First-principles data

[r2SCAN+rVV10] Bi3(TeO6)(BO3) (space group P6_3): unit-cell edge length a = 8.742 Å, unit cell dimension c = 5.829 Å; vs measured: a = 8.751, c = 5.898 Å (293 K, diffraction)